Computed values

ε-zirconium dihydride (I4/mmm) by DFT-PBEsol → near-Fermi-level density of states (DOS, window half-width ≈ 0.2 eV) 0.194 states/eV per atom, ⟨v_F⟩ 4.509 10⁵ m/s, polycrystalline shear modulus in the Voigt-Reuss-Hill approximation 34.95 GPa, modulus of elasticity (Hill average) 96.86 GPa, elastic stiffness constant C11 245.1 GPa, elastic stiffness constant C12 95.94 GPa
Al (Fm-3m), at 12 GPa by DFT-PBEsol → near-Fermi-level density of states (DOS, window half-width ≈ 0.2 eV) 0.356 states/eV per atom, ⟨v_F⟩ 14.57 10⁵ m/s, polycrystalline shear modulus in the Voigt-Reuss-Hill approximation 58.22 GPa, modulus of elasticity (Hill average) 152.4 GPa, elastic stiffness constant C11 195.9 GPa, elastic stiffness constant C12 101.5 GPa [experiment: Al (Fm-3m) at ambient pressure: shear modulus = 25 GPa (approximate), Young's modulus = 70 GPa (thin rod), C11 = 106.75 GPa (single crystal, 298 K); Al (fcc, Fm-3m) at ambient pressure: C12 = 62 GPa]
ZrWSi (P3m1) by DFT-r2SCAN → near-Fermi-level density of states (DOS, window half-width ≈ 0.2 eV) 0.503 states/eV per atom, ⟨v_F⟩ 4.053 10⁵ m/s, intraband plasma frequency ω_p (isotropic average) 3.788 eV, ω_p (basal plane) 4.169 eV, ħω_p,c 2.876 eV, ρ × λ (directional average) 16.43 10⁻¹⁶ Ω m²
rock-salt yttrium monoselenide (Fm-3m) by DFT-PBE → near-Fermi-level density of states (DOS, window half-width ≈ 0.2 eV) 0.517 states/eV per atom, ⟨v_F⟩ 8.133 10⁵ m/s, intraband plasma frequency ω_p (isotropic average) 6.296 eV, ρ × λ (directional average) 10.65 10⁻¹⁶ Ω m²
PbAgLi₂ (F-43m) by DFT (LDA) → near-Fermi-level density of states (DOS, window half-width ≈ 0.2 eV) 0.256 states/eV per atom, ⟨v_F⟩ 10.46 10⁵ m/s
TaVC2 (P-3m1), on the lattice of MoVC2 by PBEsol+SOC → near-Fermi-level density of states (DOS, window half-width ≈ 0.2 eV) 0.654 states/eV per atom, ⟨v_F⟩ 3.468 10⁵ m/s
omega-phase titanium, at 4 GPa by DFT-r2SCAN → near-Fermi-level density of states (DOS, window half-width ≈ 0.2 eV) 0.802 states/eV per atom, ⟨v_F⟩ 2.253 10⁵ m/s, intraband plasma frequency ω_p (isotropic average) 2.998 eV, ω_p (basal plane) 2.961 eV, ħω_p,c 3.072 eV, ρ × λ (directional average) 16.30 10⁻¹⁶ Ω m² [experiment: Ti (P63/mmc) at ambient pressure: plasma energy = 2.52 eV (Drude fit by eye to infrared optical constants)]
Ta2RuAl5 (P4/mmm) by LAK → near-Fermi-level density of states (DOS, window half-width ≈ 0.2 eV) 0.461 states/eV per atom
L12 scandium trialuminide (Pm-3m) by DFT (LDA) → near-Fermi-level density of states (DOS, window half-width ≈ 0.2 eV) 0.304 states/eV per atom
Al₂Ti (P-3m1) by DFT (LDA) → near-Fermi-level density of states (DOS, window half-width ≈ 0.2 eV) 0.902 states/eV per atom, ⟨v_F⟩ 3.944 10⁵ m/s
B1 titanium carbide by DFT-r2SCAN → near-Fermi-level density of states (DOS, window half-width ≈ 0.2 eV) 0.129 states/eV per atom, intraband plasma frequency ω_p (isotropic average) 3.816 eV, ρ × λ (directional average) 23.28 10⁻¹⁶ Ω m²
NiB (Cmcm), -1.2% biaxial strain in the (100) plane by DFT-r2SCAN → near-Fermi-level density of states (DOS, window half-width ≈ 0.2 eV) 0.269 states/eV per atom, ⟨v_F⟩ 4.726 10⁵ m/s, intraband plasma frequency ω_p (isotropic average) 4.967 eV, ρ × λ (directional average) 11.33 10⁻¹⁶ Ω m², total energy per atom referenced to zero strain 3.107 meV/atom, direction-averaged in-plane stress σ_ip (positive for tension) -5.434 GPa
θ-tantalum nitride (P-6m2) by DFT-PBEsol → near-Fermi-level density of states (DOS, window half-width ≈ 0.2 eV) 0.035 states/eV per atom, polycrystalline shear modulus in the Voigt-Reuss-Hill approximation 257.3 GPa, modulus of elasticity (Hill average) 625.3 GPa, elastic stiffness constant C11 675.6 GPa, elastic stiffness constant C12 219.0 GPa, elastic stiffness constant C13 161.7 GPa [experiment: TaN (hcp): Young's modulus = 575.6 GPa]
δ′-NbN (P63/mmc), +2% biaxial strain in the (0001) plane by DFT-PBE → near-Fermi-level density of states (DOS, window half-width ≈ 0.2 eV) 0.236 states/eV per atom, ⟨v_F⟩ 4.591 10⁵ m/s, total energy per atom referenced to zero strain 17.57 meV/atom, direction-averaged in-plane stress σ_ip (positive for tension) 13.05 GPa
LiScGe (P6₃mc) by DFT-r2SCAN → near-Fermi-level density of states (DOS, window half-width ≈ 0.2 eV) 0.191 states/eV per atom
K (Im-3m), +2% uniaxial strain along [110] by PBE+D4 → near-Fermi-level density of states (DOS, window half-width ≈ 0.2 eV) 0.731 states/eV per atom, ⟨v_F⟩ 8.367 10⁵ m/s, total energy per atom referenced to zero strain -0.589 meV/atom, applied uniaxial stress (σ > 0 for tension) -0.006 GPa